{"formula": "MgFe2Ti2Sn(PO4)6", "sg": "R3", "xc": "r2SCAN+U", "ΔHf [eV per atom]": -2.52}
{"formula": "orthorhombic NNd3Zn", "sg": "Pnma", "xc": "DFT (r2SCAN)", "ΔHf [eV per atom]": -0.81}
{"formula": "orthorhombic Ca3In2O6", "sg": "Pmc21", "xc": "DFT (r2SCAN)", "surface V_O formation energy [eV]": 2.83}
{"formula": "TaNi3Ir4", "sg": "I4/mmm", "xc": "DFT (r2SCAN)", "calculated bandgap [eV]": 0.00}
{"formula": "tetragonal Cu2MgSnTe4", "sg": "I-42m", "case": "(101) slab", "xc": "r2SCAN+rVV10", "E_surf [J m-2]": 0.53}
{"formula": "3R-MoSe2", "sg": "R3m", "case": "carbon-on-selenium substitution (C_Se)", "xc": "the study of a defect (r2SCAN+rVV10, against HSE06's band edges)", "defect formation energy at mid-gap under the most favorable growth conditions [eV]": 2.39, "defect formation energy E_f (most stable site, EF at mid-gap, growth conditions favoring the defect) [eV]": 2.39}
{"formula": "cubic Pt7Tm", "sg": "Fm-3m", "xc": "DFT (r2SCAN)", "remark": "4f moments left out", "total magnetic moment per atom [μB per atom]": 0.00}
{"formula": "La3BeAlS7", "sg": "P63", "case": "(10-10) surface", "xc": "DFT (r2SCAN)", "ionization potential [eV]": 5.97}
{"formula": "trigonal Ge2Te3", "sg": "P-31c", "xc": "r2SCAN+rVV10", "bulk modulus [GPa]": 17}
{"formula": "tetragonal Al3Co2", "sg": "I4/mmm", "xc": "r2SCAN+rVV10", "bulk modulus [GPa]": 164}
{"formula": "hexagonal Ge3RhSm2", "sg": "P63/mmc", "case": "(11-22) slab", "xc": "DFT (r2SCAN)", "E_surf [J m-2]": 1.17}
{"formula": "rhombohedral Bi2GeSe4", "sg": "R3m", "xc": "r2SCAN+rVV10", "ΔHf [eV per atom]": -0.34}
{"formula": "hexagonal AgBaHg", "sg": "P-6m2", "xc": "DFT (r2SCAN)", "total magnetic moment per atom [μB per atom]": 0.00}
{"formula": "orthorhombic CoFe2Pt5", "sg": "Pbam", "case": "(041) slab", "xc": "DFT (r2SCAN)", "Ead of H using r²SCAN [eV]": -0.56, "adsorption energy of OOH calculated with the r²SCAN functional [eV]": 3.534, "E_ads(H) − E_ads(OOH) (r²SCAN) [eV]": -4.09}
{"formula": "rhombohedral InScTe3", "sg": "R3m", "case": "(10-17) slab", "xc": "DFT (r2SCAN)", "E_surf [J m-2]": 0.38}
{"formula": "tetragonal GeTe2", "sg": "I-42d", "case": "(103) slab", "xc": "r2SCAN+rVV10", "E_surf [J m-2]": 0.42}
{"formula": "scheelite GeHfO4", "xc": "G0W0@r2SCAN", "calculated G0W0 band gap [eV]": 6.87}
{"formula": "triclinic Ca13Nb3O36Si8", "sg": "P1", "xc": "r2SCAN (on a learned potential's structures, which DFT didn't relax again where its forces were small, with any size correction from that potential's own relaxations)", "interstitial Cu migration barrier along the lowest-energy path [eV]": 0.566}
{"formula": "cubic Ba3BiO", "sg": "Pm-3m", "case": "(110) slab", "xc": "r2SCAN+rVV10", "WF [eV]": 2.56}
{"formula": "monoclinic AgAlSTe", "sg": "Cc", "xc": "G0W0 with spin-orbit coupling", "calculated bandgap [eV]": 2.66}
{"formula": "tetragonal Bi2ClNdO4", "sg": "P4/mmm", "xc": "DFT (r2SCAN)", "volume [A^3/atom]": 17.5, "expt.": "volume = 17.16 Å³/atom (diffraction)"}
{"formula": "monoclinic N7Zr8", "sg": "C2/m", "case": "boron interstitial (B_i)", "xc": "DFT (r2SCAN)", "E_bind (single B interstitial) [eV]": 0.94, "lattice volume expansion due to a single boron interstitial [Å³]": 4.7, "M_tot(host cell + one B atom) − M_tot(host cell) [μ_B]": 0.00}
{"formula": "monoclinic Al3Fe7", "sg": "C2/m", "case": "(510) slab", "xc": "DFT (r2SCAN)", "Ead of O using r²SCAN [eV]": -1.036}
{"formula": "hexagonal Al3CZr5", "sg": "P63/mcm", "case": "(10-10) slab", "xc": "DFT (r2SCAN)", "WF [eV]": 4.59}
{"formula": "rhombohedral Bi2Pb3Se6", "sg": "R-3m", "case": "(0001) slab", "xc": "r2SCAN+rVV10", "χ (semilocal DFT) [eV]": 5.01, "ionisation potential from a semi-local functional [eV]": 5.63}
{"formula": "trigonal Bi2Sn2Te5", "sg": "P-3m1", "xc": "hybrid DFT (HSE06)", "calculated bandgap [eV]": 0.56}
{"formula": "trigonal Al35As36P", "sg": "P-3m1", "xc": "DFT (r2SCAN)", "ΔHf [eV per atom]": -0.28}
{"formula": "monoclinic As2SSe6", "sg": "C2/m", "xc": "r2SCAN+D4", "ΔHf [eV per atom]": 0.13}
{"formula": "orthorhombic GeTi5", "sg": "Cmmm", "case": "(131) slab", "xc": "DFT (r2SCAN)", "WF [eV]": 4.17}
{"formula": "trechmannite (AgAsS2)", "case": "(4-1-32) slab", "xc": "r2SCAN+rVV10", "E_surf [J m-2]": 0.44}
{"formula": "KZr2(AsO4)3", "sg": "R-3c", "xc": "DD-RSH-CAM with spin-orbit coupling", "calculated bandgap difference (lowest direct − fundamental, DD-RSH-CAM) [eV]": 0.00}
{"formula": "monoclinic AgBi5Nb4O18", "sg": "Cm", "xc": "DFT (r2SCAN)", "energy of the self-trapped hole level above the valence band maximum [eV]": 1.49, "EST (hole) [eV]": 0.69}